DFT results

| Compound | Space group | Case | Functional | Remark | Result | experiment |
|---|---|---|---|---|---|---|
| rhombohedral LaCuO₃ | - | Ca(La), substituted fraction x = 1/8 | DFT-LDA | - | density of states within about 0.4 eV of the Fermi level 0.245 states/eV per atom | - |
| GeSi₃C₃Sn | Pm, monoclinic | - | DFT-LDA | - | density of states within about 0.4 eV of the Fermi level 0.105 states/eV per atom | - |
| TiNb₂Ga₂(101) | P4/mbm, tetragonal | 12.4 Å thin film | optB88-vdW | doubtful: it includes the strain energy of another functional's geometry | surface energy 2.28 J/m2 | - |
| MoIr(101) | P4/mmm, tetragonal | 8.9 Å thin film | HSE | - | work function 5.06 eV | - |
| TiSi2-type RuAl₂ | - | Tl(Al), dopant: Tl, 6.25% | HSE | - | computed widest gap near the Fermi level 0.557 eV; computed gap between filled and empty levels 0.557 eV | undoped RuAl2 (Fddd): band gap = 0.3 eV (polycrystal, 95% dense, Arrhenius fit of resistivity above 500 K) |
| Ni₃ZnAl₂(110) | P4/mmm, tetragonal | 8.1 Å thin film | HSE | - | computed band gap 0.00 eV | - |
| KLi₃Ta₄O₁₂ | Im3̄, cubic | S(O), substituted fraction x = 1/24 | HSE | doubtful: it includes the strain energy of another functional's geometry | substitution energy 4.43 eV | - |
| KO₃Br | R3m, rhombohedral | - | PET-MAD-S 1.6+D3(BJ) (machine-learned potential) | - | volume 16.6 Å³/atom | volume = 16.95 Å³/atom (diffraction) |
| HfCo₅ | F4̄3m, cubic | neutral Co(Hf), 24-atom host supercell | r²SCAN | - | density of states within about 0.4 eV of the Fermi level 1.023 states/eV per atom; spin polarisation near the Fermi level -65.33 %; net spin moment of the cell 34.52 μB; largest spin moment on one atom 1.984 μB | - |
| Mg₂Cr₃GaS₈ | R3̄m, rhombohedral | neutral V(Mg), 28-atom host supercell | r²SCAN+rVV10 | not the ground state | net spin moment of the cell 16 μB; largest spin moment on one atom 2.862 μB | - |
| TiNi₃Ge₂ | P6₃/mmc, hexagonal | - | r²SCAN+rVV10 | - | density of states within about 0.4 eV of the Fermi level 0.680 states/eV per atom | - |
| In2PAs | Cm | neutral As-on-P antisite (site 1 of 2), 32-atom cell, from the pure elements | GGA-PBEsol | - | defect formation energy 0.04 eV | - |